First-principles data

At the PBEsol level, cubic CsMnF3 in Pm-3m (on the lattice of CsCdF3) shows a Poisson's ratio (Hill average) of 0.278, a transverse speed of sound in a polycrystal of 2.184 km/s and an elastic Debye temperature of 277.9 K. At the PBE level, chromium titanium carbide (CrTiC2) in R-3m, rhombohedral (remark: doubtful) shows a formation energy of -0.40 eV/atom. At the PET-OMat-S (machine-learned potential) level, Zn7S4Se3 in R3m, rhombohedral (biaxial ε_∥ = -0.75%, (0001) plane) shows a volume of 21.4 Å³/atom. According to PBEsol, Ca3GeSe4 in Pmmm, orthorhombic (remark: without LO-TO splitting) has a highest zone-center phonon frequency of 230 cm-1. Experiment gives unstrained PbTiO3 (P4mm) a volume of 12.68 Å³/atom (298 K, diffraction). According to PBE, tetragonal lead titanate (+1.2% strain applied along the [100] axis) has a volume of 14.0 Å³/atom. According to PBE+U, CaMnGe2O7 in Ama2, orthorhombic has a largest spin moment on one atom of 2.820 μB. According to PBE, ScAlN2 in P3m1 (+1.5% biaxial strain in the (0001) plane) has a lattice constant a of 3.391 Å, a lattice constant c of 5.090 Å, a density of 3.275 g/cm³, a mean distance to the nearest neighbour of 1.960 Å, a shortest distance from Al to its first shell of neighbours of 1.894 Å and a longest distance from Al to its first shell of neighbours of 2.011 Å. According to LAK, tin germanide (SnGe) in P6_3/mmc, hexagonal (remark: doubtful) has an energy relative to the I-4m2 structure of -2.03 meV/atom. In the lab, AgCrS2 (R3m) shows an ordered moment of 2.66 μB (for Cr, at 1.5 K, by neutron diffraction, on a powder). According to PBEsol, silver chromium disulfide in R3m, rhombohedral has a largest spin moment on one atom of 2.789 μB. At the PET-OMat-S (machine-learned potential) level, HZO in Cmmm, orthorhombic (+0.8% strain applied along the [001] axis) shows a volume of 12.9 Å³/atom. According to PBEsol, tantalum niobium vanadium nitride (TaNbV2N4) in Pmm2, orthorhombic (biaxial ε_∥ = +2%, (001) plane) has a volume of 9.9 Å³/atom. Experimentally, CaZrO3 (orthorhombic perovskite, Pnma) has a refractive index of 2.05 (at 589 nm, least principal value). At the PBEsol level, calcium zirconate in P4mm, tetragonal shows a lowest optical phonon at the zone centre (negative if imaginary) of 69.81 cm⁻¹, a mean electronic relative permittivity of 4.329, a long-wavelength refractive index (mean over directions) of 2.081 and a birefringence (extraordinary less ordinary index) of -0.043. When unstrained PdFe (CuAuI type, P4/mmm) is measured, the ordered moment is 2.85 μB (for Fe). At the PBE level, PdFe in C2/m (on the lattice of NiFe) shows a density of states within about 0.2 eV of the Fermi level of 0.635 states/eV per atom, a mean Fermi velocity of 3.812 10⁵ m/s, a spin polarisation near the Fermi level of -40.77 % and a largest spin moment on one atom of 2.660 μB. According to PBEsol, titanium tin sulfide (TiSnS4) in P3m1, trigonal (remark: doubtful) has a hole mass (harmonic mean over directions) of 0.728 m_e. At the PBEsol level, MoSeO4 in P2/m, monoclinic shows a net magnetic moment of 0.00 μB/atom. At the r²SCAN level, rubidium lanthanum sulfide (RbLaS2) in R-3m, rhombohedral (-1.6% strain applied along the [0001] axis) shows a hole mass (harmonic mean over directions) of 0.731 m_e. At the MACE-MPA-0 (machine-learned potential) level, Cu2CdZnO4 in Pm shows a formation energy of -0.89 eV/atom. According to MACE-MPA-0 (machine-learned potential), copper magnesium oxide (Cu6MgO4) in P6_3mc, hexagonal has a lowest optical phonon at the zone centre (negative if imaginary) of -107.9 cm⁻¹. At the rigid-ion Morse (force field) level, barium calcium titanium oxide (BaCaTi2O6) in P4mm, tetragonal (remark: doubtful) shows an elastic constant C44 of 119.2 GPa, a Poisson's ratio (Hill average) of 0.271, a longitudinal speed of sound in a polycrystal of 7.563 km/s, a transverse speed of sound in a polycrystal of 4.240 km/s and an elastic Debye temperature of 611.8 K. Experimentally, SrTiO3 (cubic perovskite, Pm-3m) at ambient pressure has a highest zone-centre phonon of 546.1 cm⁻¹ (single crystal, 300 K, FTIR reflectivity). At the PBEsol level, strontium titanate in P4mm, tetragonal (pressure: 1.5 GPa) (remark: without LO-TO splitting) shows a highest zone-center phonon frequency of 546 cm-1. At the PBE level, magnesium cadmium zinc sulfide (Mg2CdZnS4) in Pm, monoclinic (with the lattice vectors of Mg2CdZnSe4) shows a lowest optical phonon at the zone centre (negative if imaginary) of 60.55 cm⁻¹ and a mean electronic relative permittivity of 5.030. At the PBE level, TaHfN in P4/nmm shows a density of 14.13 g/cm³, a mean distance to the nearest neighbour of 2.215 Å, a lattice constant a of 3.114 Å, a lattice constant c of 9.049 Å and a mean distance from the Hf site to its first shell of neighbours of 2.237 Å. In experiments on unstrained SiC (24-layer polytype, R3m), the volume is 10.37 Å³/atom (diffraction). At the PET-OMAD-S+D3(BJ) (machine-learned potential) level, 4H-silicon carbide (biaxial ε_∥ = -2.4%, (0001) plane) shows a volume of 9.7 Å³/atom. According to LDA, SnGe2Te3 in P3m1, trigonal has a volume of 27.7 Å³/atom.